Computed values

Compound, Space group, System, Theory, Remark, Result, expt.
"Si: silicon with 1 C and 1 Si added, in charge state +2, structure c7a0d7", -, -, our DFT code (PBEsol), -, energy change from the start -0.66 eV, -
orthorhombic RbYZnTe3, Cmcm, -, DD-r²SCANH with spin-orbit coupling, -, offset of the lowest direct gap above the band gap computed with DD-r²SCANH 0.03 eV, -
cubic Sr2FeH6, Fm-3m, -, HSE06 hybrid DFT, -, calculated direct gap E_g^dir 3.78 eV, -
FeSi53, F-43m, -, r2SCAN meta-GGA, -, total magnetic moment per atom 0.00 μB per atom, -
"GaAs, doped with 10^19.62 cm⁻³ Be, grown at 400 °C with anion share 0.6", -, -, our DFT code (r²SCAN), an upper limit, compensating charge density (log10 of the value in cm⁻³) 12, -
tetragonal LaRu2Si2(001) surface, I4/mmm, -, GGA-PBE, -, surface formation energy 1.27 J m-2, -
"gallium-doped GeO2 with a dopant concentration of 10^18 cm⁻³, annealed at 1000 °C after growth at 1000 °C, an anion share of 1 and a hydrogen partial pressure of 10^0 bar", -, -, VASP (PBEsol with hybrid band edges), "hydrogen from H2 or its compound with the anion, whichever gives it the lower chemical potential", acceptor binding energy 0.178 eV, -
tetragonal CuSiBS4, I-4, -, r²SCAN+rVV10, -, total magnetic moment per atom 0.00 μB per atom, -
monoclinic Sr3PO4N, Cc, -, "r²SCAN+U, at the ground state's structure", -, predicted position of the Eu(II) 5d state below the host CB edge 0.89 eV, -
tetragonal BeInGaTe4, I-4, -, r²SCAN+rVV10, -, ΔE_f -0.41 eV/atom, -
orthorhombic lutetium orthoniobate, Cmm2, -, r²SCAN+rVV10, -, ρ_calc 7.10 g cm⁻³; ΔE vs. competing phases 125 meV atom⁻¹; E_coh per atom 7.15 eV/atom, -
portlandite calcium dihydroxide, -, -, HSE06 hybrid DFT, -, calculated band-gap energy 6.13 eV, -
monoclinic Ca2YF7, C2, site: Ca1, an estimate of Ce³⁺'s light (PBEsol ΔSCF and a learned potential's force constants), -, estimated Stokes shift of the Ce³⁺ emission 0.17 eV; estimated bandwidth of each component of the Ce³⁺ emission doublet at 300 K 167 meV, -
hexagonal TbThAl4, P6/mmm, -, r2SCAN meta-GGA, -, ΔE_f -0.52 eV/atom, -
"AlSb (0.95 µm, 1e15 cm⁻³ doping)", -, -, VASP (mBJ), an upper limit, decimal logarithm of the current density due to tunnelling at breakdown -20 A/cm², -
monoclinic Be7Te5Se2, P21, -, HSE06 hybrid DFT, -, calculated band-gap energy 3.16 eV, -
VNiSb, F-43m, -, r2SCAN meta-GGA, -, ρ_calc 7.61 g cm⁻³; ΔE vs. competing phases 36 meV atom⁻¹; E_coh per atom 4.18 eV/atom; density of states at the Fermi level 0.59 per eV per atom, -
tetragonal Ba2Ir2BBr2, I4/mmm, -, r²SCAN+rVV10, -, average volume per atom 25.0 Å3/atom, -
GdCu5, P6/mmm, (0001) surface, RPBE, -, "activation barrier E_a for dissociating gaseous NH3 on the surface, calculated with the RPBE functional 0.37 eV; dissociation barrier of adsorbed NH3 (RPBE) 0.96 eV; DFT-RPBE transition state energy for dissociative chemisorption of NH3 0.37 eV; adsorption energy of intact NH3 (RPBE) -0.59 eV; E_ads(dissociated NH3, adjacent fragments, RPBE) -0.40 eV", -
monoclinic nickel diselenide(100) surface, P2/m, spin polarization neglected, r²SCAN+rVV10, -, surface formation energy 0.63 J m-2, -
trigonal barium metaantimonate, P-31m, -, r2SCAN meta-GGA, -, total magnetic moment per atom 0.00 μB per atom, -
trigonal CsPd3Te2(01-12) surface, P-3m1, -, r²SCAN+rVV10, -, surface formation energy 0.55 J m-2, -
cubic AcS, Fm-3m, -, GGA-PBE, -, average volume per atom 28.2 Å3/atom, -
tetragonal La16Cu15HgO15S16F, I-4, -, HSE06 hybrid DFT, -, calculated band-gap energy 1.98 eV, -
Mo, Im-3m, -, GGA-PBE, -, ΔE_f 0.00 eV/atom, -
monoclinic Mn4Cu3As4, Pm, -, r2SCAN meta-GGA, -, total magnetic moment per atom 0.00 μB per atom, -
orthorhombic Rb2Yb5Si12, Immm, -, r²SCAN+rVV10, -, ρ_calc 5.71 g cm⁻³; ΔE vs. competing phases 50 meV atom⁻¹; E_coh per atom 4.16 eV/atom; density of states at the Fermi level 0.43 per eV per atom, -
tetragonal AcPt2Si2(201) surface, P4/nmm, -, r2SCAN meta-GGA, -, work function Φ 4.03 eV, -
monoclinic praseodymium(III) phosphate, P21/c, -, r2SCAN meta-GGA, -, average volume per atom 12.5 Å3/atom, volume = 12.30 Å³/atom (diffraction)
trigonal MgAs2O6, P-31m, -, mBJ, -, calculated E_g (mBJ) 5.37 eV, -
"InP: InP with 2 C and 2 O added, and 1 In and 1 P removed, in charge state −2, structure e66998", -, -, our DFT code (PBEsol), -, energy change from the start 0.60 eV, -
tetragonal BaCoN, P4/mmm, -, r²SCAN+rVV10, -, maximum local magnetic moment 1.37 μ_B; magnetic polarization J 0.00 T; spin polarization ratio at the Fermi energy (absolute value) 0.0 %; min(E_non-FM) − E_FM -304.3 meV per magnetic atom, -